According to r2SCAN+SOC, the V_Y⁰ defect (site 2 of 3) in tetragonal Zn₄Y₃Sr in P4/mmm (32-site supercell) has a density of states within about 0.4 eV of the Fermi level of 0.703 states/eV per atom.
According to DFT-r2SCAN, the (10-10) surface of Co5Al in P-62m (14.9 Å film) has a density of states within about 0.2 eV of the Fermi level of 0.734 states/eV per atom, a spin polarisation near the Fermi level of -63.44 % and a largest spin moment on one atom of 1.958 μB.
At the r2SCAN+rVV10 level, the V_Ga⁰ defect (site 1 of 5) in monoclinic ordered Ga₀.₈₇₅Al₀.₁₂₅P in Pm (32-site supercell) (remark: doubtful: the moment doesn't fit the electron count, so bands are partly filled on this k-mesh) shows a calculated widest gap near the Fermi level of 1.311 eV and a calculated gap between filled and empty levels of 0.000 eV.
According to r2SCAN+SOC, the tetragonal CuPt₂Mo(110) surface in P4/mmm (thickness t = 5.8 Å) has a calculated band gap of 0.0 eV.
At the PET-OMat-S (machine-learned potential) level, tetragonal GaAuPdPt in P4mm shows a volume of 16 Å³/atom.
According to DFT (LDA), the hexagonal In₂Mg(101̄0) surface in P6̄2m (thickness t = 9.7 Å) (remark: doubtful) has a density of states within about 0.2 eV of the Fermi level of 0.566 states/eV per atom.
According to DFT-r2SCAN, the V_Al⁰ defect in tetragonal Al₂Mg₆Sr in P4/mmm (72-site supercell) has a mean outward shift of the defect site's first shell of neighbours of 0.017 Å and a largest shift of a host atom of 0.071 Å.
At the HISS level, the Mg_Sr⁰ defect in cubic TaMgSrBaO₆ in F4̄3m (40-site supercell) shows a density of states within about 0.4 eV of the Fermi level of 0.476 states/eV per atom.
According to SevenNet-0 (machine-learned potential), the As_Au defect in A15 AuV₃ (1 of 8 replaced) has a substitution energy of -1.8 eV.
According to rev-vdW-DF2, the In_Sn defect in monoclinic Sn₂Ag₄La₃Ge₂ in C2/m (1 of 6 replaced) has a density of states within about 0.4 eV of the Fermi level of 0.339 states/eV per atom.
According to DFT-r2SCAN, tetragonal LaBaSb in I4/mmm has a lattice constant a of 5.002 Å and a lattice constant c of 18.53 Å.
According to r2SCAN+rVV10, the Co_Fe defect in rhombohedral FeNb₃Zr₂ in R3̄m (1 of 4 replaced) has a density of states within about 0.4 eV of the Fermi level of 0.853 states/eV per atom.
According to DFT-PBEsol, SrCuInSeS2 in Cmc21 has a volume of 21 Å³/atom.
According to PBEsol+D3, the Si_Ga defect in CuAu-ordered GaP₀.₅As₀.₅ (doped with 12.5% silicon and biaxially strained by +1% in the (001) plane) has a calculated widest gap near the Fermi level of 0.641 eV and a calculated gap between filled and empty levels of 0.000 eV. Experiment gives undoped GaP0.5As0.5 (alloy, F-43m) a band gap of 2.0 eV (300 K).
At the MEAM (force field) level, the triclinic Ni₇Co₄Fe(001) surface in P1̄ (thickness t = 18.0 Å) shows a surface energy of 1.7 J/m2.
At the mBEEF level, cubic RhLiNaKH₆ in F4̄3m shows a volume of 11 Å³/atom.